First-principles data

Q: What does LDA give for auricupride (AuCu3)?
A: The electronic DOS in a window of about ±0.2 eV centered on the Fermi energy is 0.271 states/eV per atom.

When SrSi2 (P4332) is measured, the volume is 23.04 Å³/atom (diffraction).
Task: estimate the PBEsol result for strontium disilicide [P-3m1, trigonal].
Answer: average volume per atom 22.7 Å3/atom

Experimentally, unstrained AlAs (F-43m) has a smallest direct gap of 3.02 eV (300 K).
Task: estimate the B3LYP result for cubic aluminum arsenide (-2% biaxial strain parallel to (111)).
Answer: theoretical direct band gap 3.529 eV

Task: estimate the PBEsol result for MgPdBi [F-43m, cubic].
Answer: ρ_calc 8.486 g/cc, average nearest-neighbor distance 2.784 Å, lattice constant a 6.430 Å and mean distance between the palladium site and the 8 closest atoms 2.784 Å

Q: What does PET-OMAD-S (machine-learned potential) give for Li3AgCl4 [Pm-3m]?
A: The Hill shear modulus is 16.05 GPa, the VRH-averaged elastic modulus E is 42.62 GPa, the largest normal-mode wavenumber at the simulation cell's Brillouin-zone center is 232.4 cm⁻¹, the mixing energy relative to AgCl and LiCl in the Fm-3m structure is 26.07 meV per atom, the ν_VRH is 0.328 and the vL (polycrystal) is 4.482 km s⁻¹.

Q: What does PBEsol give for GaAl2N3 [P3m1, trigonal]?
A: The lattice constant a is 3.124 Å, the c-axis length is 7.650 Å, the ρ_calc is 4.256 g/cc and the average nearest-neighbor distance is 1.901 Å.

Task: estimate the MACE-MPA-0 (machine-learned potential) result for Nb2VCN2 [P-6m2, hexagonal].
Answer: elastic stiffness c44 68.69 GPa, ν_VRH 0.338, vL (polycrystal) 7.609 km s⁻¹, transverse wave speed cT in a polycrystalline solid 3.767 km s⁻¹ and Debye temperature from elastic constants 575.8 K

Task: estimate the WC result for LaSi2Ge2 [P-3m1, trigonal].
Answer: electronic DOS in a window of about ±0.2 eV centered on the Fermi energy 0.550 states/eV per atom

Task: estimate the optB86b-vdW result for Li2SiN2 [I4/mmm, tetragonal].
Answer: electron effective mass m* 0.35 m_e

Task: estimate the PBEsol result for WTiN [Pmn21].
Answer: ρ_calc 11.51 g/cc, average nearest-neighbor distance 2.058 Å, lattice constant a 2.920 Å, lattice constant b 5.192 Å, c-axis length 4.676 Å and mean distance between the tungsten site and the 3 closest atoms 2.099 Å

Task: estimate the LDA result for Cu3Au-type HfIr3.
Answer: electronic DOS in a window of about ±0.2 eV centered on the Fermi energy 0.661 states/eV per atom, average band velocity magnitude at EF 5.239 10⁵ m/s, Drude ħω_p (rms average over x, y and z) 6.182 eV and ρ0λ averaged over transport directions 7.723 10⁻¹⁶ Ω m²

Q: What does PBEsol give for barium monosilicide [Cmcm, orthorhombic] (lattice parameters set to SrSi values) (remark: doubtful)?
A: The electronic DOS in a window of about ±0.2 eV centered on the Fermi energy is 0.270 states/eV per atom.